## stannite Cu$_2$HgSiTe$_4$ (I-42m), uniaxial strain ε = +1.6% along [100]
LDA results
E(ε) − E(0): 0.942 meV/atom
uniaxial normal stress (compression negative): 0.712 GPa

## CTe$_2$ (Pa-3)
rVV10 results
minimum optical phonon frequency ω$_{min}$ at the Γ point (imaginary modes negative): 18.33 cm⁻¹

## B$_2$PAs (P-4m2), under biaxial strain of +0.75% in the (100) plane
optB86b-vdW results
mean atomic volume: 12.9 A^3/atom

## TiSTe (P-6m2), 1.5 GPa
HSE06+D3(BJ) results
magnetic moment per atom: 0.03 Bohr magnetons per atom

## ordered K$_{0.5}$Na$_{0.5}$ZnAs (P-3m1), at the lattice parameters of KNaZn$_2$P$_2$
PBE0-1/3 results
calculated band gap E$_g$: 2.71 eV

## ZnV$_2$O$_4$ (Fd-3m)
r2SCAN results
remark: not the ground state
DOS near E$_F$ (about ±0.4 eV): 0.510 states/eV per atom
near-E$_F$ spin polarization: 99.72 %
max. atomic spin moment m$_s$: 1.641 μ_B
observed: ordered moment 0.65 μB (for V, in the slightly tetragonal phase below 51 K, at 1.8 K, by neutron diffraction, on a powder)

## Ge$_3$SSe$_5$ (P3m1)
r2SCAN+D3(BJ) results
mean atomic volume: 22.3 A^3/atom

## WTa$_3$C$_4$ (Amm2)
HSE06 results
DOS near E$_F$ (about ±0.2 eV): 0.350 states/eV per atom

## Ba$_2$SnO$_4$ (Pbam)
PBEsol results
mean atomic volume: 16.6 A^3/atom
observed: Ba2SnO4 (I4/mmm): volume 16.17 Å³/atom (diffraction)

## IrNi2Ag (R-3m)
r2SCAN-L results
DOS near E$_F$ (about ±0.2 eV): 1.172 states/eV per atom
⟨v$_F$⟩: 2.765 10⁵ m/s

## LaPd$_4$Zn$_2$ (I4/mmm)
PBEsol results
electrical resistivity at 300 K: 13.6 uOhm cm

## Cu2CdGeTe4 (I-42m), at 2 GPa
LDA results
mean atomic volume: 26.4 A^3/atom